Relaxed structures from a DFT study of Ba on Al's site in Al2O3 (R-3c)

They can include metastable forms and reference structures, such as a clean host or a free molecule. Learned potentials proposed many of the starting structures, and made any amorphous part.

A periodic cell (Al31BaO48, net moment 1 μB), relaxed in DD-RSH-CAM with forces of up to 0.32 eV/Å left:
80
Lattice="-4.7595 -8.2436 0 -9.5189 0 0 -4.7595 -2.7479 -8.6638" pbc="T T T"
Al -11.736 -4.162 -8.506
Al -7.247 -4.15 -8.451
Al -14.272 -8.237 -8.436
Al -9.509 -8.144 -8.446
O -8.351 -9.186 -7.603
O -11.15 -8.383 -7.568
O -15.808 -8.266 -7.553
O -8.761 -6.681 -7.6
O -10.931 -5.546 -7.604
O -6.173 -5.463 -7.567
O -13.265 -4.774 -7.613
O -8.865 -4.231 -7.599
O -11.203 -2.635 -7.571
O -6.893 -2.619 -7.616
O -13.47 -9.534 -7.545
O -13.503 -6.81 -7.543
Ba -4.706 -2.832 -7.321
Al -11.852 -6.898 -6.709
Al -7.136 -6.862 -6.741
Al -9.531 -2.725 -6.733
Al -9.509 -5.483 -6.261
Al -16.631 -9.562 -6.202
Al -11.953 -9.619 -6.217
Al -14.292 -5.591 -6.129
O -15 -9.732 -5.38
O -12.635 -8.124 -5.382
O -7.857 -8.096 -5.375
O -15.21 -6.91 -5.363
O -10.432 -6.868 -5.416
O -12.611 -5.637 -5.371
O -7.858 -5.606 -5.419
O -10.251 -4.012 -5.415
O -8.096 -2.756 -5.377
O -10.347 -9.688 -5.321
O -5.48 -4.151 -5.284
O -12.712 -2.689 -5.297
Al -9.534 -8.255 -4.579
Al -11.887 -4.111 -4.563
Al -7.135 -4.137 -4.563
Al -14.273 -8.265 -4.547
Al -4.755 -2.75 -4.196
Al -11.9 -6.863 -4.073
Al -7.15 -6.881 -4.072
Al -9.514 -2.76 -4.086
O -8.81 -6.978 -3.255
O -11.156 -5.372 -3.259
O -8.593 -4.144 -3.256
O -3.815 -4.103 -3.251
O -6.404 -2.893 -3.26
O -4.06 -1.251 -3.262
O -6.209 -8.254 -3.22
O -11.006 -8.222 -3.203
O -13.554 -6.989 -3.221
O -6.42 -5.43 -3.185
O -11.129 -2.847 -3.189
O -8.791 -1.258 -3.229
Al -7.133 -1.419 -2.459
Al -9.519 -5.502 -2.423
Al -4.73 -5.476 -2.423
Al -2.422 -1.361 -2.441
Al -9.539 -8.236 -1.964
Al -11.896 -4.105 -1.965
Al -7.125 -4.148 -1.954
Al -14.275 -8.237 -1.932
O -7.904 -8.366 -1.156
O -12.805 -5.459 -1.156
O -7.849 -2.663 -1.157
O -10.25 -6.749 -1.095
O -8.074 -5.492 -1.081
O -10.246 -4.251 -1.102
O -5.474 -4.24 -1.088
O -3.101 -2.624 -1.089
O -5.668 -1.396 -1.112
O -12.65 -8.365 -0.988
O -5.475 -6.794 -0.993
O -10.408 -1.346 -0.995
Al -9.527 -2.82 -0.323
Al -7.223 -6.875 -0.242
Al -11.862 -6.773 -0.234
Al -4.739 -2.762 -0.245

A periodic cell (Al31BaO48, charge -1), relaxed in DD-RSH-CAM with forces of up to 0.14 eV/Å left:
80
Lattice="-4.7595 -8.2436 0 -9.5189 0 0 -4.7595 -2.7479 -8.6638" pbc="T T T"
Al -9.508 -8.137 -8.45
Al -11.804 -4.185 -8.451
Al -7.233 -4.172 -8.451
Al -14.275 -8.247 -8.421
O -8.331 -9.149 -7.617
O -11.155 -8.394 -7.57
O -15.809 -8.275 -7.55
O -8.753 -6.681 -7.6
O -10.922 -5.566 -7.6
O -6.185 -5.47 -7.57
O -13.266 -4.7 -7.616
O -8.87 -4.245 -7.599
O -11.207 -2.627 -7.57
O -6.944 -2.646 -7.617
O -13.483 -9.56 -7.55
O -13.535 -6.903 -7.55
Ba -4.759 -2.753 -7.327
Al -11.896 -6.896 -6.741
Al -7.114 -6.861 -6.74
Al -9.536 -2.738 -6.741
Al -9.515 -5.498 -6.264
Al -16.627 -9.565 -6.215
Al -11.958 -9.624 -6.215
Al -14.242 -5.552 -6.216
O -14.995 -9.728 -5.378
O -12.633 -8.132 -5.379
O -7.85 -8.096 -5.372
O -15.197 -6.883 -5.378
O -10.432 -6.878 -5.416
O -12.597 -5.645 -5.372
O -7.862 -5.604 -5.417
O -10.253 -4.016 -5.417
O -8.1 -2.759 -5.372
O -10.364 -9.673 -5.285
O -5.477 -4.148 -5.286
O -12.706 -2.678 -5.286
Al -14.275 -8.247 -4.56
Al -9.532 -8.25 -4.569
Al -11.89 -4.11 -4.569
Al -7.125 -4.137 -4.569
Al -4.757 -2.75 -4.203
Al -11.894 -6.865 -4.083
Al -7.142 -6.875 -4.083
Al -9.51 -2.754 -4.083
O -8.807 -6.974 -3.257
O -11.149 -5.371 -3.258
O -8.59 -4.147 -3.259
O -3.808 -4.105 -3.255
O -6.402 -2.894 -3.254
O -4.057 -1.25 -3.255
O -11.005 -8.218 -3.191
O -6.205 -8.249 -3.226
O -13.552 -6.988 -3.226
O -6.414 -5.428 -3.19
O -11.125 -2.845 -3.189
O -8.788 -1.255 -3.227
Al -9.515 -5.498 -2.412
Al -4.722 -5.476 -2.429
Al -7.133 -1.417 -2.429
Al -2.412 -1.358 -2.429
Al -9.546 -8.243 -1.958
Al -7.123 -4.153 -1.958
Al -11.876 -4.099 -1.958
Al -14.275 -8.247 -1.929
O -7.912 -8.367 -1.163
O -12.799 -5.454 -1.164
O -7.835 -2.678 -1.165
O -10.248 -6.75 -1.094
O -8.067 -5.508 -1.094
O -10.231 -4.241 -1.094
O -5.47 -4.239 -1.09
O -3.111 -2.626 -1.089
O -5.687 -1.388 -1.09
O -12.652 -8.352 -1.004
O -5.478 -6.792 -1.003
O -10.415 -1.356 -1.003
Al -7.234 -6.888 -0.238
Al -11.859 -6.779 -0.238
Al -9.451 -2.829 -0.237
Al -4.755 -2.751 -0.24

A periodic cell (Al31BaO48, net moment 1 μB), relaxed in DD-RSH-CAM with forces of up to 0.17 eV/Å left:
80
Lattice="-4.7595 -8.2436 0 -9.5189 0 0 -4.7595 -2.7479 -8.6638" pbc="T T T"
Al -9.555 -8.095 -8.505
Al -11.818 -4.213 -8.452
Al -14.285 -8.252 -8.443
Al -7.222 -4.169 -8.446
O -13.494 -9.566 -7.557
O -8.248 -9.112 -7.62
O -11.147 -8.39 -7.574
O -8.772 -6.7 -7.604
O -10.936 -5.572 -7.601
O -6.2 -5.477 -7.564
O -13.309 -4.677 -7.612
O -8.864 -4.255 -7.6
O -11.214 -2.625 -7.572
O -6.906 -2.643 -7.603
O -15.904 -8.287 -7.533
O -13.569 -6.906 -7.544
Ba -4.71 -2.687 -7.329
Al -11.909 -6.904 -6.735
Al -7.143 -6.821 -6.705
Al -9.524 -2.757 -6.745
Al -9.536 -5.502 -6.261
Al -11.955 -9.632 -6.203
Al -14.253 -5.546 -6.215
Al -16.571 -9.589 -6.13
O -14.968 -9.728 -5.368
O -12.63 -8.136 -5.384
O -7.853 -8.116 -5.366
O -15.206 -6.891 -5.382
O -10.437 -6.88 -5.411
O -12.604 -5.648 -5.379
O -7.873 -5.611 -5.416
O -10.256 -4.013 -5.421
O -8.098 -2.765 -5.376
O -10.351 -9.676 -5.295
O -5.475 -4.125 -5.317
O -12.699 -2.68 -5.284
Al -9.535 -8.249 -4.561
Al -11.888 -4.123 -4.565
Al -7.121 -4.138 -4.579
Al -14.26 -8.24 -4.55
Al -4.757 -2.752 -4.195
Al -11.888 -6.869 -4.088
Al -7.143 -6.884 -4.069
Al -9.502 -2.759 -4.075
O -8.804 -6.982 -3.256
O -11.149 -5.377 -3.256
O -8.587 -4.15 -3.258
O -3.806 -4.109 -3.261
O -6.402 -2.897 -3.262
O -6.205 -8.253 -3.221
O -11.003 -8.22 -3.187
O -13.55 -6.994 -3.232
O -6.411 -5.428 -3.201
O -11.121 -2.852 -3.186
O -8.784 -1.258 -3.223
O -4.056 -1.26 -3.249
Al -4.72 -5.478 -2.46
Al -9.509 -5.501 -2.423
Al -7.129 -1.427 -2.439
Al -2.409 -1.371 -2.422
Al -9.53 -8.259 -1.964
Al -7.131 -4.152 -1.964
Al -11.88 -4.105 -1.954
Al -14.287 -8.255 -1.934
O -7.905 -8.373 -1.153
O -12.804 -5.478 -1.163
O -7.841 -2.679 -1.157
O -10.238 -6.759 -1.1
O -8.064 -5.512 -1.095
O -10.243 -4.257 -1.081
O -5.471 -4.223 -1.112
O -3.109 -2.632 -1.088
O -5.694 -1.383 -1.088
O -12.663 -8.357 -1.007
O -5.467 -6.783 -0.99
O -10.415 -1.355 -0.997
Al -11.84 -6.863 -0.336
Al -7.238 -6.895 -0.232
Al -9.471 -2.827 -0.238
Al -4.752 -2.733 -0.247

A periodic cell (Al31BaO48, charge +1, net moment 2 μB), relaxed in DD-RSH-CAM with forces of up to 0.29 eV/Å left:
80
Lattice="-4.7595 -8.2436 0 -9.5189 0 0 -4.7595 -2.7479 -8.6638" pbc="T T T"
Al -14.28 -8.262 -8.454
Al -9.542 -8.086 -8.504
Al -7.239 -4.241 -8.508
Al -11.82 -4.202 -8.448
O -8.261 -9.137 -7.615
O -11.15 -8.397 -7.575
O -8.76 -6.703 -7.602
O -10.925 -5.561 -7.601
O -6.208 -5.468 -7.569
O -13.312 -4.662 -7.602
O -8.842 -4.249 -7.607
O -11.211 -2.625 -7.566
O -6.98 -2.595 -7.611
O -13.413 -9.639 -7.549
O -15.907 -8.317 -7.537
O -13.566 -6.928 -7.541
Ba -4.778 -2.706 -7.313
Al -11.901 -6.879 -6.737
Al -7.136 -6.824 -6.699
Al -9.548 -2.791 -6.712
Al -9.525 -5.511 -6.256
Al -14.246 -5.552 -6.208
Al -16.568 -9.595 -6.12
Al -11.963 -9.56 -6.115
O -14.955 -9.727 -5.373
O -12.645 -8.106 -5.363
O -7.851 -8.114 -5.372
O -15.207 -6.884 -5.385
O -10.439 -6.881 -5.416
O -12.6 -5.643 -5.379
O -7.872 -5.61 -5.412
O -10.246 -4.015 -5.419
O -8.081 -2.755 -5.377
O -10.353 -9.666 -5.291
O -5.483 -4.121 -5.326
O -12.715 -2.685 -5.307
Al -9.529 -8.236 -4.555
Al -11.888 -4.12 -4.573
Al -7.123 -4.141 -4.573
Al -14.277 -8.228 -4.536
Al -4.757 -2.753 -4.186
Al -11.89 -6.857 -4.075
Al -7.144 -6.874 -4.074
Al -9.495 -2.754 -4.063
O -8.8 -6.978 -3.25
O -11.15 -5.371 -3.251
O -8.583 -4.141 -3.26
O -3.803 -4.104 -3.266
O -6.397 -2.89 -3.26
O -4.056 -1.254 -3.255
O -11.003 -8.214 -3.182
O -6.203 -8.247 -3.221
O -13.553 -6.988 -3.219
O -6.41 -5.424 -3.196
O -11.122 -2.847 -3.197
O -8.783 -1.251 -3.217
Al -4.715 -5.464 -2.469
Al -2.412 -1.367 -2.456
Al -9.51 -5.491 -2.436
Al -7.124 -1.421 -2.434
Al -9.528 -8.256 -1.96
Al -11.877 -4.111 -1.96
Al -7.128 -4.13 -1.973
Al -14.277 -8.258 -1.932
O -12.805 -5.478 -1.151
O -7.84 -2.669 -1.151
O -7.886 -8.365 -1.147
O -10.216 -6.757 -1.083
O -8.071 -5.49 -1.102
O -10.241 -4.253 -1.077
O -5.475 -4.228 -1.113
O -3.126 -2.64 -1.111
O -5.692 -1.377 -1.085
O -12.672 -8.354 -0.987
O -5.46 -6.795 -0.977
O -10.425 -1.348 -0.973
Al -11.832 -6.865 -0.339
Al -7.19 -6.828 -0.333
Al -4.771 -2.74 -0.252
Al -9.459 -2.828 -0.233

A periodic cell (Al31BaO48, charge +3), relaxed in DD-RSH-CAM:
80
Lattice="-4.7595 -8.2436 0 -9.5189 0 0 -4.7595 -2.7479 -8.6638" pbc="T T T"
Al -7.267 -4.279 -8.556
Al -9.527 -8.136 -8.494
Al -14.26 -8.199 -8.406
Al -11.656 -4.039 -8.413
O -10.991 -2.51 -7.664
O -13.355 -9.553 -7.553
O -8.334 -9.434 -7.624
O -11.143 -8.425 -7.554
O -15.854 -8.242 -7.586
O -8.756 -6.74 -7.613
O -13.54 -6.619 -7.554
O -10.941 -5.52 -7.595
O -6.122 -5.397 -7.578
O -8.815 -4.269 -7.615
O -6.876 -2.756 -7.57
Ba -4.998 -2.65 -7.445
O -12.82 -3.847 -6.85
Al -11.878 -6.854 -6.72
Al -7.129 -6.829 -6.723
Al -9.459 -2.763 -6.728
Al -16.471 -9.512 -6.347
Al -9.513 -5.521 -6.259
Al -11.999 -9.528 -6.094
Al -14.294 -5.562 -6.053
O -12.576 -2.998 -5.741
O -14.973 -9.733 -5.393
O -7.848 -8.177 -5.433
O -12.684 -8.088 -5.368
O -15.232 -6.904 -5.368
O -10.448 -6.895 -5.427
O -7.869 -5.64 -5.427
O -10.209 -4.041 -5.421
O -8.082 -2.748 -5.38
O -10.365 -9.715 -5.305
O -12.617 -5.67 -5.338
O -5.525 -4.091 -5.3
Al -9.519 -8.268 -4.606
Al -14.307 -8.255 -4.524
Al -11.81 -4.231 -4.531
Al -7.192 -4.172 -4.546
Al -11.915 -6.909 -4.055
Al -7.163 -6.898 -4.077
Al -9.52 -2.756 -4.085
Al -4.937 -2.782 -4.087
O -8.807 -7.014 -3.27
O -3.844 -4.103 -3.303
O -11.192 -2.868 -3.288
O -4.057 -1.321 -3.342
O -6.233 -8.269 -3.231
O -11.018 -8.243 -3.184
O -13.585 -6.996 -3.202
O -11.181 -5.406 -3.239
O -6.456 -5.421 -3.2
O -8.623 -4.133 -3.233
O -6.493 -2.883 -3.183
O -8.816 -1.263 -3.202
Al -4.775 -5.472 -2.465
Al -2.448 -1.385 -2.51
Al -9.53 -5.519 -2.431
Al -7.178 -1.38 -2.377
Al -14.306 -8.247 -1.953
Al -9.545 -8.243 -1.974
Al -11.932 -4.137 -1.973
Al -7.17 -4.105 -1.915
O -7.903 -8.387 -1.139
O -10.207 -6.734 -1.122
O -12.85 -5.488 -1.132
O -8.101 -5.436 -1.059
O -10.294 -4.263 -1.117
O -5.504 -4.245 -1.096
O -3.137 -2.667 -1.14
O -5.671 -1.386 -1.107
O -12.667 -8.352 -0.953
O -5.53 -6.814 -0.984
O -7.896 -2.582 -0.99
O -10.424 -1.361 -0.99
Al -11.814 -6.808 -0.344
Al -7.273 -6.823 -0.311
Al -9.574 -2.869 -0.347
Al -4.784 -2.774 -0.262

A periodic cell (Al31BaO48, charge +3), relaxed in DD-RSH-CAM with forces of up to 0.10 eV/Å left:
80
Lattice="-4.7595 -8.2436 0 -9.5189 0 0 -4.7595 -2.7479 -8.6638" pbc="T T T"
Al -9.57 -8.092 -8.516
Al -7.293 -4.213 -8.549
Al -14.268 -8.185 -8.435
Al -11.658 -4.062 -8.383
O -8.28 -9.21 -7.662
O -11.035 -2.493 -7.656
O -11.157 -8.396 -7.564
O -15.882 -8.23 -7.576
O -8.746 -6.721 -7.623
O -10.927 -5.563 -7.609
O -6.134 -5.354 -7.571
O -8.848 -4.265 -7.619
O -7.062 -2.579 -7.629
O -13.416 -9.552 -7.535
O -13.557 -6.63 -7.546
Ba -4.911 -2.731 -7.412
O -12.702 -4.054 -6.795
Al -11.879 -6.875 -6.708
Al -7.132 -6.797 -6.716
Al -9.478 -2.779 -6.71
Al -16.454 -9.526 -6.32
Al -9.522 -5.535 -6.268
Al -11.97 -9.56 -6.109
Al -14.264 -5.568 -6.034
O -12.58 -3.049 -5.773
O -14.972 -9.747 -5.378
O -7.838 -8.191 -5.421
O -12.67 -8.13 -5.366
O -15.228 -6.909 -5.371
O -10.437 -6.913 -5.426
O -7.875 -5.644 -5.425
O -10.213 -4.054 -5.42
O -8.084 -2.763 -5.371
O -10.338 -9.729 -5.317
O -12.618 -5.741 -5.274
O -5.52 -4.111 -5.276
Al -9.509 -8.277 -4.609
Al -14.293 -8.263 -4.522
Al -11.817 -4.249 -4.539
Al -7.193 -4.181 -4.543
Al -7.157 -6.907 -4.074
Al -9.515 -2.762 -4.074
Al -4.937 -2.787 -4.082
Al -11.907 -6.927 -4.045
O -8.808 -7.015 -3.277
O -3.837 -4.096 -3.312
O -11.186 -2.87 -3.28
O -4.059 -1.326 -3.342
O -11.017 -8.255 -3.178
O -6.226 -8.27 -3.231
O -13.583 -7.014 -3.198
O -11.17 -5.407 -3.239
O -6.453 -5.428 -3.195
O -8.621 -4.138 -3.226
O -6.494 -2.881 -3.181
O -8.817 -1.27 -3.191
Al -4.758 -5.472 -2.481
Al -2.449 -1.382 -2.508
Al -9.528 -5.523 -2.445
Al -7.182 -1.385 -2.364
Al -9.546 -8.25 -1.984
Al -11.927 -4.118 -1.981
Al -14.311 -8.244 -1.948
Al -7.173 -4.098 -1.916
O -7.911 -8.372 -1.182
O -12.844 -5.471 -1.175
O -10.204 -6.729 -1.129
O -8.102 -5.436 -1.062
O -10.294 -4.256 -1.103
O -5.504 -4.226 -1.118
O -3.131 -2.644 -1.136
O -5.682 -1.378 -1.095
O -5.503 -6.799 -0.976
O -7.907 -2.58 -0.981
O -10.437 -1.339 -0.982
O -12.672 -8.341 -0.949
Al -11.82 -6.813 -0.411
Al -7.238 -6.811 -0.342
Al -9.591 -2.849 -0.337
Al -4.775 -2.762 -0.265

A periodic cell (Al31BaO48, charge +2, net moment 3 μB), relaxed in DD-RSH-CAM with forces of up to 0.17 eV/Å left:
80
Lattice="-4.7595 -8.2436 0 -9.5189 0 0 -4.7595 -2.7479 -8.6638" pbc="T T T"
Al -14.272 -8.244 -8.469
Al -9.54 -8.093 -8.502
Al -11.748 -4.177 -8.503
Al -7.258 -4.224 -8.502
O -8.263 -9.161 -7.617
O -11.14 -8.397 -7.569
O -8.765 -6.705 -7.604
O -10.937 -5.547 -7.606
O -6.192 -5.457 -7.569
O -13.309 -4.74 -7.614
O -8.847 -4.246 -7.604
O -11.21 -2.64 -7.569
O -6.974 -2.586 -7.616
O -13.415 -9.611 -7.531
O -15.883 -8.309 -7.53
O -13.523 -6.814 -7.537
Ba -4.759 -2.744 -7.272
Al -11.852 -6.883 -6.707
Al -7.15 -6.829 -6.704
Al -9.546 -2.787 -6.704
Al -9.516 -5.5 -6.253
Al -16.565 -9.589 -6.119
Al -11.971 -9.561 -6.118
Al -14.291 -5.592 -6.121
O -14.958 -9.732 -5.37
O -12.65 -8.098 -5.372
O -7.859 -8.114 -5.38
O -15.218 -6.913 -5.371
O -10.439 -6.872 -5.416
O -12.608 -5.628 -5.381
O -7.866 -5.613 -5.415
O -10.244 -4.016 -5.416
O -8.081 -2.759 -5.378
O -10.347 -9.679 -5.314
O -5.482 -4.127 -5.317
O -12.721 -2.692 -5.315
Al -9.531 -8.24 -4.565
Al -11.882 -4.116 -4.566
Al -7.134 -4.142 -4.565
Al -14.275 -8.247 -4.522
Al -4.756 -2.751 -4.161
Al -11.897 -6.856 -4.067
Al -7.149 -6.882 -4.066
Al -9.5 -2.756 -4.065
O -8.802 -6.981 -3.254
O -11.157 -5.372 -3.255
O -8.587 -4.14 -3.254
O -3.809 -4.105 -3.263
O -6.402 -2.892 -3.262
O -4.056 -1.253 -3.264
O -6.204 -8.253 -3.216
O -11.007 -8.216 -3.193
O -13.556 -6.987 -3.216
O -6.414 -5.429 -3.194
O -11.125 -2.844 -3.193
O -8.785 -1.252 -3.216
Al -9.515 -5.498 -2.451
Al -4.723 -5.466 -2.461
Al -7.123 -1.42 -2.461
Al -2.42 -1.365 -2.461
Al -9.523 -8.251 -1.97
Al -11.895 -4.115 -1.97
Al -7.128 -4.129 -1.969
Al -14.274 -8.247 -1.937
O -7.886 -8.361 -1.149
O -10.215 -6.756 -1.085
O -12.806 -5.479 -1.148
O -8.077 -5.478 -1.085
O -10.253 -4.265 -1.086
O -5.478 -4.23 -1.108
O -7.852 -2.658 -1.147
O -3.116 -2.639 -1.108
O -5.674 -1.386 -1.109
O -12.672 -8.367 -0.965
O -5.454 -6.801 -0.966
O -10.42 -1.332 -0.964
Al -11.83 -6.856 -0.34
Al -7.182 -6.828 -0.341
Al -9.531 -2.816 -0.336
Al -4.756 -2.751 -0.256

A periodic cell (Al31BaO48, charge +3), relaxed in HSE06:
80
Lattice="-4.7595 -8.2436 0 -9.5189 0 0 -4.7595 -2.7479 -8.6638" pbc="T T T"
Al -14.266 -8.183 -8.451
Al -9.548 -8.101 -8.505
Al -7.298 -4.195 -8.536
Al -11.669 -4.071 -8.387
O -8.263 -9.216 -7.657
O -11.038 -2.501 -7.658
O -11.153 -8.397 -7.574
O -15.875 -8.223 -7.563
O -8.742 -6.719 -7.62
O -13.56 -6.636 -7.551
O -10.937 -5.569 -7.61
O -6.132 -5.346 -7.567
O -8.857 -4.266 -7.614
O -7.078 -2.566 -7.627
O -13.435 -9.543 -7.506
Ba -4.918 -2.713 -7.429
O -12.722 -4.062 -6.79
Al -11.882 -6.884 -6.709
Al -7.133 -6.788 -6.709
Al -9.489 -2.787 -6.7
Al -16.482 -9.535 -6.311
Al -9.528 -5.535 -6.265
Al -11.964 -9.572 -6.115
Al -14.26 -5.554 -6.047
O -12.604 -3.038 -5.755
O -14.985 -9.749 -5.376
O -7.841 -8.183 -5.415
O -12.668 -8.133 -5.374
O -15.226 -6.903 -5.377
O -10.434 -6.913 -5.423
O -7.879 -5.636 -5.42
O -10.223 -4.056 -5.416
O -8.087 -2.764 -5.365
O -10.33 -9.73 -5.326
O -12.619 -5.742 -5.276
O -5.523 -4.104 -5.288
Al -9.509 -8.277 -4.609
Al -14.294 -8.261 -4.532
Al -11.823 -4.251 -4.531
Al -7.19 -4.173 -4.541
Al -7.157 -6.903 -4.074
Al -9.517 -2.763 -4.071
Al -4.922 -2.786 -4.098
Al -11.903 -6.93 -4.047
O -8.808 -7.012 -3.274
O -3.838 -4.098 -3.312
O -11.185 -2.871 -3.277
O -4.049 -1.328 -3.343
O -11.012 -8.257 -3.182
O -6.226 -8.266 -3.234
O -13.575 -7.012 -3.203
O -11.169 -5.415 -3.234
O -6.455 -5.428 -3.193
O -8.622 -4.135 -3.219
O -6.488 -2.88 -3.187
O -8.814 -1.275 -3.195
Al -4.76 -5.476 -2.478
Al -2.439 -1.384 -2.499
Al -9.525 -5.524 -2.448
Al -7.177 -1.385 -2.371
Al -9.543 -8.253 -1.983
Al -14.304 -8.247 -1.959
Al -11.926 -4.118 -1.977
Al -7.168 -4.095 -1.913
O -7.907 -8.364 -1.182
O -12.838 -5.474 -1.17
O -10.202 -6.732 -1.119
O -8.096 -5.438 -1.06
O -10.296 -4.257 -1.103
O -5.498 -4.229 -1.117
O -3.129 -2.644 -1.13
O -5.678 -1.38 -1.1
O -12.675 -8.353 -0.959
O -5.49 -6.797 -0.995
O -7.905 -2.581 -0.977
O -10.439 -1.339 -0.994
Al -11.828 -6.828 -0.408
Al -7.216 -6.813 -0.356
Al -9.594 -2.844 -0.336
Al -4.774 -2.763 -0.268
